GGA-PBEsol predicts that the (001) facet of ordered In₀.₇₅Ga₀.₂₅Bi (I-42m, tetragonal) (4.9 Å film) has a mean nearest-neighbour (NN) spacing of 2.976 angstrom, a slab thickness between the outermost nuclei of 3.647 angstrom and a shortest interatomic distance d_min of 2.929 angstrom.
PBE0 gives TiO2 (P3121) a theoretical max. energy gap near E_F of 5.725 eV and a theoretical energy separation between the highest filled and lowest empty states of 5.725 eV. As measured, TiO2 (phase not stated) has a band gap of 3.0 eV (298 K).
GGA-PBE predicts that the (0001) surface of hexagonal Gd2O3 (P-3m1) (17.9 Å film) has a mean nearest-neighbour (NN) spacing of 2.327 angstrom, a slab thickness between the outermost nuclei of 16.21 angstrom and a shortest interatomic distance d_min of 2.252 angstrom.
MACE-MPA-0 (machine-learned potential) gives Sr2TeS (P4/mmm) an E_mix (ref. SrTe and SrS, both Fm-3m) of 91.95 meV atom⁻¹.
GGA-PBEsol gives a neutral interstitial hydrogen atom in ordered Hf₀.₂₅Zr₀.₇₅O₂ (I-42m, tetragonal) (24-atom cell, from the pure elements) (remark: doubtful: it includes the strain energy of another functional's geometry) a formation enthalpy of 2.27 eV.
DFT-LDA predicts that Ba₄SnPb₃S₈ (P1, triclinic) has a volume per atom of 28.8 Å3/atom.
GGA-PBEsol predicts that Mg₂AuCd (Fm-3m, cubic) has a volume per atom of 18.5 Å3/atom.
GGA-PBE gives a neutral oxygen vacancy defect (3-fold site) in M'-YTaO₄ (24-atom cell, from the pure elements) a formation enthalpy of 6.50 eV.
SCAN predicts that the (001) surface of FeSi-type RuSi (P213) (4.7 Å film) has a theoretical band gap of 0.00 eV. As measured, bulk RuSi (P213) has a band gap of 0.26 eV (electrical transport).
GGA-PBEsol predicts that a neutral antimony vacancy defect (next to 8 Ni and 4 Pt) in Pt₃Ni₃Sb₂ (P-4m2, tetragonal) (32-atom cell) has a mean radial shift ⟨Δr⟩ of the defect's first neighbours (negative if inward) of -0.095 angstrom and a maximum host-atom displacement of 0.191 angstrom.
HSE03 gives the (11-20) surface of CaZnO2 (R-3m) (8.0 Å film) an ionization potential (IP) of 4.61 eV.
GGA-PBEsol predicts that SiC (P3m1, trigonal) has an a-axis lattice constant of 3.086 angstrom and a lattice constant c of 12.62 angstrom.
PBE+D3(BJ) predicts that Nb substituting for Mo in TiMoS4 (P-6m2) (1 in 4) has a N(E) within ~0.4 eV of E_F of 0.396 states/eV per atom.
GGA-PBEsol predicts that CdMg2ZnO4 (Amm2) has an a-axis lattice constant of 3.331 angstrom, a length of lattice vector b of 7.886 angstrom and a lattice constant c of 8.210 angstrom.
r2SCAN+D3(BJ) predicts that nitrogen replacing oxygen in NbOCl₃ (P-42₁m, tetragonal) (25% N) has a M_tot per cell of 0.999 μ_B and a largest local magnetic moment (spin contribution) of 0.680 μ_B.
GGA-PBE gives a neutral Pd vacancy (12-fold site) in Pt3Pd2Ni3Si4 (Pm) (24-atom cell) a mean radial shift ⟨Δr⟩ of the defect's first neighbours (negative if inward) of -0.108 angstrom and a maximum host-atom displacement of 0.223 angstrom.